First-principles data

MnFe2Ni9 [P-3m1], +1.5% uniaxial strain along [1-100]
functional: PBEsol
volume: 10.8 Å³/atom

rhombohedral yttrium scandium indium nitride Y2ScInN4 [#166]
functional: MACE-MPA-0 (machine-learned potential)
volume: 13.5 Å³/atom

rhombohedral GaInPSb [#160]
functional: PBE
volume: 28.7 Å³/atom

Mg2HgZnO4 [P4/mmm]
functional: PBEsol
volume: 11.2 Å³/atom

rock-salt GaN [Fm-3m]
functional: LDA
volume: 9.3 Å³/atom
experimental value: GaN (P63mc): volume 11.52 Å³/atom (diffraction)

211 MAX phase AlCNb2, -0.8% biaxial strain in the (11-20) plane
functional: PBEsol
volume: 14.2 Å³/atom

α-cristobalite-like CO2 [#92]
functional: PBEsol
volume: 7.6 Å³/atom
experimental value: CO2 (Pa-3): volume 14.82 Å³/atom (150 K, diffraction)

tetragonal Ge2La3N3O4 [#119]
functional: PET-OMAD-S (machine-learned potential)
volume: 12.6 Å³/atom

trigonal Bi3SeTe2 [#156], +1% biaxial strain in the (0001) plane
functional: PET-OMat-S+D3(BJ) (machine-learned potential)
volume: 32.5 Å³/atom

tetragonal scandium tantalum oxide ScTaO4 [#115], at 2.5 GPa
functional: PBEsol
volume: 10.3 Å³/atom

rhombohedral cadmium mercury zinc telluride CdHgZn2Te4 [#160], +0.75% biaxial strain in the (0001) plane
functional: Stillinger-Weber (force field)
volume: 31.2 Å³/atom

orthorhombic CaIP [#69]
functional: PBE
volume: 31.2 Å³/atom

hcp Cu [P63/mmc], -2% biaxial strain in the (0001) plane
functional: GFN1-xTB (tight binding)
volume: 13.7 Å³/atom
experimental value: unstrained Cu (Fm-3m): volume 11.81 Å³/atom (diffraction)

monoclinic indium gallium aluminum arsenide In3Ga4AlAs8 [#6], +2% biaxial strain in the (001) plane
functional: PBE
volume: 26.6 Å³/atom

monoclinic ordered Hg0.25Cd0.75S [#6], at 4.5 GPa
functional: PBEsol
volume: 23.5 Å³/atom

rhombohedral CGe4Si4Sn [#160], at 6 GPa
functional: LDA
volume: 18.6 Å³/atom

tetragonal rubidium zinc arsenide RbZn4As3 [#123], +1.5% biaxial strain in the (001) plane
functional: LDA
volume: 21.2 Å³/atom
experimental value: unstrained RbZn4As3 (P4/mmm): volume 22.52 Å³/atom (200 K, diffraction)

cotunnite (Cl2Pb), +2.4% biaxial strain in the (010) plane
functional: PBEsol
volume: 26.2 Å³/atom
experimental value: unstrained Cl2Pb (Pnma): volume 25.91 Å³/atom (diffraction)

trigonal zirconium tantalum aluminum carbide Zr3TaAl2C2 [#156]
functional: PBE
volume: 16.6 Å³/atom

SrTiO3 [P4mm]
functional: LDA
volume: 11.5 Å³/atom
experimental value: SrTiO3 (Pm-3m): volume 11.85 Å³/atom (diffraction)

rhombohedral HgPbSeTe [#160], at 1 GPa
functional: LDA
volume: 26.6 Å³/atom

CuPt-ordered In0.5Ga0.5Sb, at 4 GPa
functional: PBEsol
volume: 29.4 Å³/atom

orthorhombic scandium indium aluminum nitride Sc2InAlN4 [#47], at 20 GPa
functional: PBEsol
volume: 10.0 Å³/atom

tetragonal CMo2N3Nb2 [#139], at 10 GPa
functional: LDA
volume: 9.9 Å³/atom

tetragonal GeMoSi [#107]
functional: PET-OMAD-S (machine-learned potential)
volume: 14.0 Å³/atom

monoclinic cobalt nickel silicide Co3Ni2Si10 [#12]
functional: PBE
volume: 12.9 Å³/atom

trigonal ordered Ga0.75Al0.25As [#156]
functional: GFN1-xTB (tight binding)
volume: 23.4 Å³/atom

TaMoC2 [P-3m1]
functional: PBE
volume: 11.1 Å³/atom

paraelectric LiNbO3
functional: SevenNet-l3i5 (machine-learned potential)
volume: 11.1 Å³/atom
experimental value: volume 10.29 Å³/atom (diffraction)

tetragonal tantalum vanadium selenide TaVSe5 [#107], at 1.5 GPa
functional: LDA
volume: 34.5 Å³/atom

TaWMo2Si8 [I-4m2], +2% biaxial strain in the (001) plane
functional: CHGNet 0.3.0 (machine-learned potential)
volume: 14.1 Å³/atom

Ge2As2Te5 [P-3m1], at 3 GPa
functional: rev-vdW-DF2
volume: 26.1 Å³/atom